DFT results

SevenNet-l3i5 (machine-learned potential) run on Y2AsPO8 [I-4m2] finished: V/N = 13.0 Å3/atom
DFT-PBEsol run on L11 NiCu [R-3m] finished: V/N = 10.8 Å3/atom
SevenNet-0 (machine-learned potential) run on beta-Al2TiO5 [Cmcm] finished: V/N = 10.5 Å3/atom
DFT-PBE run on Sn4Si3GeO16 [Pmm2, #25] finished: V/N = 10.6 Å3/atom
DFT-PBEsol run on ZrO2 [Pca21] finished: V/N = 11.2 Å3/atom [observed: volume 11.28 Å³/atom (diffraction)]
DFT (LDA) run on MgV2O6 [C2/m] finished: V/N = 10.5 Å3/atom [observed: volume 11.28 Å³/atom (diffraction)]
EAM (force field) run on L12 Ni3Fe finished: V/N = 10.4 Å3/atom [observed: volume 11.14 Å³/atom (diffraction)]
DFT-PBEsol run on molybdenum phosphide (MoP) [P6_3/mmc, #194] finished: V/N = 14.2 Å3/atom [observed: MoP (P-6m2): volume 14.35 Å³/atom (diffraction)]